Task: estimate the PBEsol result for Al2CS in R3m, No. 160.
Answer: formation energy -0.45 eV/atom

Task: estimate the PBE result for indium monosulfide in P6_3mc, No. 186.
Answer: mean Fermi velocity 4.140 10⁵ m/s

Q: What does PBE give for SrCeO3 in P3m1 (-1% biaxial strain in the (0001) plane)?
A: The energy relative to the unstrained cell is 2.461 meV/atom and the mean in-plane stress, positive in tension is -2.357 GPa.

Task: estimate the PBEsol result for BiSmCuO4 in I4mm, No. 107 (uniaxial strain ∥ [100]: +2.4%).
Answer: net magnetic moment 0.69 μB/atom

Task: estimate the PBE+D3(BJ) result for ordered W0.5Mo0.5S2 in Pmma, No. 51 (P = 3 GPa).
Answer: longest distance from S to its first shell of neighbours 2.397 Å and change in volume -4.635 %

Q: What does PBEsol+D3 give for B4 magnesium oxide (+5.4% [1-100]/[0001] shear strain)?
A: The theoretical band gap is 3.15 eV.
As measured, unstrained MgO (magnesia, Fm-3m) has a band gap of 7.8 eV.

Task: estimate the PBE0@PBE result for Sr2InNbN4 in C2/m, No. 12.
Answer: theoretical smallest direct gap 2.723 eV

Q: What does r²SCAN give for CoSO4 in Cmcm (spins alternating (001) planes)?
A: The largest spin moment on one atom is 2.721 μB.
Experimentally, CoSO4 (α, Cmcm) has an ordered moment of 3.3 μB (for Co, 4.2 K).

Task: estimate the PBE result for ordered Hg0.6Zn0.2Cd0.2Se0.2Te0.8 in Cm, No. 8.
Answer: volume 33.9 Å³/atom

Task: estimate the PET-OMat-S (machine-learned potential) result for Fe3O2F4 in Pmn2_1, No. 31 (remark: not the ground state).
Answer: volume 11.8 Å³/atom

Task: estimate the rev-vdW-DF2 result for germanium difluoride in P2_12_12_1, No. 19 ((100) biaxial strain, ε = -1%).
Answer: theoretical smallest direct gap 4.410 eV

Task: estimate the MACE-MPA-0 (machine-learned potential) result for WTiO4 in Cmmm, No. 65 (remark: doubtful: it relaxed to a cell whose proportions differ from the given one's by over 8%).
Answer: lowest optical phonon at the zone centre (negative if imaginary) -140.4 cm⁻¹

Q: What does MACE-MPA-0 (machine-learned potential) give for CaRu2ZrO6 in R32?
A: The volume is 11.3 Å³/atom.

Task: estimate the LDA result for GaAl3AsSb3 in Cm (+2% biaxial strain in the (100) plane, other dimensions held).
Answer: energy relative to the unstrained cell 9.469 meV/atom and mean in-plane stress, positive in tension 2.667 GPa

Q: What does GFN1-xTB (tight binding) give for zincblende boron nitride ((001) biaxial strain, ε = -0.8%)?
A: The theoretical smallest direct gap is 9.888 eV.
Experiment gives BN (hexagonal layered, P63/mmc) a smallest direct gap of 6.36 eV (film, 300 K, photocurrent excitation spectroscopy).

Task: estimate the revTPSS result for WRu4Ir in Amm2 (-2.4% uniaxial strain along [100]).
Answer: density of states within about 0.2 eV of the Fermi level 0.801 states/eV per atom, energy relative to the unstrained cell 14.64 meV/atom and uniaxial stress, positive in tension -14.26 GPa

Task: estimate the r²SCAN result for a sheet of PdTa2S4Se2 (remark: doubtful).
Answer: work function 5.36 eV

Q: What does PBEsol give for Fe2PtNi in Cmmm (-1.5% biaxial strain in the (010) plane)?
A: The theoretical band gap is 0.00 eV.

Q: What does LDA give for MoRh5 in Cm, No. 8?
A: The density is 12.50 g/cm³, the mean distance to the nearest neighbour is 2.633 Å, the lattice constant a is 9.833 Å, the lattice constant b is 2.691 Å, the lattice constant c is 6.324 Å and the β of the conventional cell is 104.2 °.

Q: What does GW (G0W0 from PBE) give for rutile titanium dioxide in P4_2/mnm, No. 136 ((110) biaxial strain, ε = +2.4%)?
A: The theoretical smallest direct gap is 3.053 eV.
As measured, unstrained TiO2 (rutile, P42/mnm) has a smallest direct gap of 3.2 eV.

Q: What does PBE+D3(BJ) give for beta-titanium tribromide ((0001)-plane biaxial strain: +3.6%, cell clamped out of plane)?
A: The largest spin moment on one atom is 0.212 μB, the energy relative to the unstrained cell is 4.806 meV/atom and the mean in-plane stress, positive in tension is 0.758 GPa.

Task: estimate the PBE+U result for GdRe4Si2 in P4_2/mnm, No. 136.
Answer: largest spin moment on one atom 6.890 μB

Q: What does PBE+D3(BJ) give for AlBN2 in P-6m2, No. 187 (remark: doubtful)?
A: The lattice constant c is 6.849 Å.

Q: What does rev-vdW-DF2 give for HfZr2TaSe8 in C2/m, No. 12 (+1.2% [001]/[010] shear strain) (remark: doubtful)?
A: The density of states within about 0.4 eV of the Fermi level is 0.280 states/eV per atom.

Q: What does rigid-ion Morse (force field) give for ordered Mg0.5Zn0.5O in R3m, No. 160 ((0001) biaxial strain, ε = -1.6%)?
A: The energy relative to the unstrained cell is 4.557 meV/atom and the mean in-plane stress, positive in tension is -3.901 GPa.

Q: What does PBEsol give for NaMnAs in P4/nmm, No. 129?
A: The largest spin moment on one atom is 3.322 μB.
Measurements on NaMnAs (P4/nmm) find an ordered moment of 4 μB (tetragonal Cu2Sb-type, powder, for Mn, neutron diffraction).

Q: What does GW (G0W0 from PBEsol) give for Sc2AlN3 in I4/mmm, No. 139?
A: The theoretical smallest direct gap is 1.534 eV.

Task: estimate the PBEsol result for ZnMn3O7 in R-3 (+1% biaxial strain in the (0001) plane).
Answer: strain normal to the (0001) plane -0.988 %

Q: What does HSE06 give for CaPdCl6 in R-3, No. 148?
A: The theoretical band gap is 2.32 eV.

Task: estimate the PBE result for ordered Hf0.5Ti0.5VO4 in Cmm2, No. 35 (uniaxial strain ∥ [100]: +2.4%).
Answer: density of states within about 0.4 eV of the Fermi level 0.381 states/eV per atom, largest spin moment on one atom 1.075 μB, energy relative to the unstrained cell 6.111 meV/atom and uniaxial stress, positive in tension 7.348 GPa

Q: What does PBE give for Ca3Ni7B2 in R-3m?
A: The volume is 13.5 Å³/atom.
Measurements on it find a volume of 13.71 Å³/atom (diffraction).

Task: estimate the PBEsol result for HfCo3B2 in P6/mmm, No. 191.
Answer: volume 10.0 Å³/atom
Experimentally, it has a volume of 10.27 Å³/atom (diffraction).